## rocksalt ytterbium monotelluride
revTPSS results
E_form: -1.61 eV/atom

## NaB15 in Imma
r²SCANh results
E_form: -0.07 eV/atom

## Cr2SiO4 in Fddd
PBE0 results
E_form: -2.36 eV/atom

## LiN3 (lithium azide) in No. 12
r²SCAN+D4 results
E_form: -0.20 eV/atom
experimental value: formation enthalpy = 10.8 kJ/mol, or 0.028 eV/atom (298 K)

## Rb5Li6B11O22 in No. 5
BLYP results
E_form: -2.46 eV/atom

## CsCl-type ScPd
HSE06 results
E_form: -0.99 eV/atom
experimental value: formation enthalpy = -178.6 kJ/mol (powder, direct synthesis calorimetry)

## B2 cesium bromide
BEEF-vdW results
E_form: -1.86 eV/atom
experimental value: formation enthalpy = -395 kJ/mol, or -2.05 eV/atom (298 K)

## monoclinic gallium sesquisulfide in No. 9
r²SCAN+D3 results
E_form: -0.82 eV/atom
experimental value: formation enthalpy = -516 kJ/mol (298 K, thermochemical tables)